First-principles data

elpasolite F6GaKRb2; r2SCAN; shear elastic modulus 19 GPa; modulus of elasticity in tension 50 GPa
Co2C (Pnnm), (110) surface; r2SCAN; surface energy σ 2.1 J/m2
cesium thorium telluride (Cs2Th2Te5) (Cmce); r2SCAN+rVV10; ΔHf -1.5 eV/atom
RbS4Se (P-1); r2SCAN+rVV10; shear elastic modulus 7 GPa; modulus of elasticity in tension 18 GPa
B2Fe6Ge (C2/m), (111)-oriented surface; r2SCAN; workfunction 4.5 eV
CaAg2Se2 (P-3m1); r2SCAN; mean atomic volume 23 Å^3/atom
nickel manganese fluoride (NiMnF6) (R-3); r2SCAN+U; magnetic moment 0.6 Bohr magnetons per atom [expt.: saturation moment per atom 0.569 μB (LiSbF6 type, 4.2 K, magnetization vs 1/H)]
Ni-Pt compound NiPt2 (Pnma); r2SCAN; ΔHf -0.1 eV/atom
Sc2TiO5 (Cmc21); G0W0@r2SCAN, before the exciton; calculated G₀W₀ quasiparticle gap (excitonic effects neglected) 5.52 eV
AlBa4O8Sb (Cmmm); r2SCAN; shear elastic modulus 51 GPa; modulus of elasticity in tension 132 GPa
POClF2 (Pnma), (001) surface; r2SCAN+rVV10; surface energy σ 0.1 J/m2
Ba-Ca-Sn compound BaCaSn (Pnma), (112)-oriented surface; r2SCAN; surface energy σ 0.7 J/m2
Y-Pd-Al compound YPd4Al8 (I4/mmm); BEEF-vdW; mean atomic volume 16 Å^3/atom
glauberite CaNa2O8S2; r2SCAN; mean atomic volume 13 Å^3/atom [expt.: volume 12.78 Å³/atom (diffraction)]
2H delafossite CrCuO2; r2SCAN+U; mean atomic volume 11 Å^3/atom [expt.: volume 10.92 Å³/atom (diffraction)]
Co-Pb compound CoPb2 (I4/mcm); r2SCAN; crystal density 11.76 g cm⁻³; formation energy with respect to competing phases 318 meV atom⁻¹; atomisation energy per atom 3.14 eV/atom; D(EF) 0.54 per eV per atom